Computed values

| compound | symmetry | case | theory | remark | result | expt. |
|---|---|---|---|---|---|---|
| Co4GeBi | P-6m2 | - | PBE | - | E_form 0.30 eV atom⁻¹ | - |
| Ru5Ir | P-6m2 | - | SevenNet-0 (machine-learned potential) | - | volume 14.1 A^3/atom | - |
| MgSn5O6 | Cm | - | r2SCAN+D3(BJ) | - | a 10.81 Å; b 5.372 Å; c-axis lattice parameter 7.169 Å; density 5.819 g/cc; average nearest-neighbor distance ⟨dNN⟩ 2.110 Å; lattice angle β of the conventional cell 101.9 deg | - |
| Ga3AlN3Sb | P3m1 | - | MACE-MPA-0 (machine-learned potential) | doubtful: it relaxed to a cell whose proportions differ from the given one's by over 8% | volume 14.7 A^3/atom | - |
| Ru2Ni | P4/nmm | under biaxial strain of -2% in the (100) plane | r2SCAN | - | volume 12.3 A^3/atom | - |
| wurtzite CdTe | P63mc | - | PBE+D3 | without LO-TO splitting | maximum zone-center phonon frequency (no LO-TO splitting) 157 cm-1 | CdTe (F-43m): highest zone-centre phonon 141 cm⁻¹ (Raman scattering) |
| β-CsCl | - | - | revPBE | - | me* 0.42 m0 | - |
| CoAu2Cu | C2/m | at 3 GPa | PBEsol | - | longest center-to-vertex distance in the Co coordination polyhedron 2.791 Å; relative volume change -1.629 % | - |
| Ni8GeSi3 | Imm2 | 6 GPa | MACE-MPA-0 (machine-learned potential) | - | volume 10.9 A^3/atom | - |
| delta3-MoN | - | - | r2SCAN+D3(BJ) | - | density 9.147 g/cc; average nearest-neighbor distance ⟨dNN⟩ 2.140 Å; a 5.719 Å; c-axis lattice parameter 5.638 Å; minimum distance from Mo to any other atom 2.127 Å | a = 5.725, c = 5.608 Å (hexagonal, N superlattice); MoN (hexagonal): density 9.18 g/cm³ (theoretical (full) density) |
| VTiCN | P4/mmm | - | PBE | - | volume 9.4 A^3/atom | - |
| TaSi2 | I4/mmm | - | PBE | - | volume 14.8 A^3/atom | TaSi2 (P6422): volume 14.47 Å³/atom (diffraction) |
| Cs2BrI | P4/mmm | - | RPBE | doubtful | harmonic average of the effective mass of holes over crystal directions 1.651 m0 | - |
| fluorite-type GeO2 | - | - | PBE | doubtful | electronic DOS in a window of about ±0.2 eV centered on the Fermi energy 0.024 states/eV per atom | - |
| Ge9Si | I-4m2 | under biaxial strain of +2.4% in the (001) plane | PBEsol | - | strain energy 9.336 meV/atom; mean biaxial stress (tension positive) 2.787 GPa | - |
| Pd3Pt3Si2 | Pmmm | - | BLYP | - | volume 15.7 A^3/atom | - |